With r2SCAN+U+rVV10, we obtain for TlFeCl3 (space group C2/m) a net magnetization of 0.00 Bohr magnetons per atom.

Calculations on Ga7Al (space group Fm-3m) with r²SCAN yield a cell volume per atom of 17.5 Å³ per atom.

Calculations on BaY4Si5O17 (space group P21/m) with r²SCAN yield a Pugh's ratio B/G of 2.21, a longitudinal acoustic velocity of 6.75 km s⁻¹, a shear wave velocity of 3.59 km s⁻¹, a mean sound velocity vm of 4.01 km s⁻¹, a Debye characteristic temperature of 502 K and a glass limit of κ_lat of 1.4 W m-1 K-1.

Calculations on C14H15Br2NO (space group P-1) with r2SCAN+SOC yield a valence-band spin splitting of 0.00 meV, a k-linear spin-splitting coefficient of the valence band of 0.00 eV Å, a CB spin splitting of 0.00 meV and a linear spin-splitting coefficient of the conduction band of 0.00 eV Å.

With r2SCAN+SOC, we obtain for BaO2 (space group C2/c) a valence-band spin splitting of 0.00 meV, a k-linear spin-splitting coefficient of the valence band of 0.00 eV Å, a CB spin splitting of 0.00 meV and a linear spin-splitting coefficient of the conduction band of 0.00 eV Å.

Calculations on Zr3Mo (space group Imm2) with r²SCAN yield a wavelength of the dip in reflectivity of 570 nm and a R at the reflectance dip of 52 %.

Calculations on Sc2Co (space group I4/mcm) with r²SCAN yield a formation energy from the elements of -0.13 eV per atom. As measured, it has a formation enthalpy of -80.2 kJ/mol (give or take 0.02, by direct synthesis calorimetry).

With r²SCAN, we obtain for Pa2PuS3 (space group C2/m) a NN Pu–S separation of 2.76 Å and a NN Pa–S separation of 2.77 Å.

Calculations on PbGd2Si2S8 (space group Cc) with r²SCAN yield a net magnetization of 0.00 Bohr magnetons per atom.

Calculations on BaPb2AtF5 (space group P4/nmm) with r²SCAN yield a 6p orbital population per At atom (occupied states) of 5.4, an occupied At 6p band centre relative to the VBM of -1.00 eV, a 2p orbital population per F atom (occupied states) of 5.7 and an occupied F 2p band centre relative to the VBM of -4.04 eV.

With r2SCAN+U shifted to the HSE06 gap, we obtain for Fr2LiCeCl6 (space group Fm-3m) an E_onset (direct absorption, α = 10/μm) of 7.82 eV, an α_dir(589 nm) of 0.00 per μm and a η_max of an ideal 0.5 μm thick solar cell (direct transitions only) of 0.0 %.

Calculations on V4Cr2Zn3C3 (space group C2/c) with r²SCAN yield a V-3d N(EF) per eV per V atom of 0.57, a Cr-3d N(EF) per eV per Cr atom of 0.59, a Zn-3d N(EF) per eV per Zn atom of 0.009 and a C-2p N(EF) per eV per C atom of 0.044.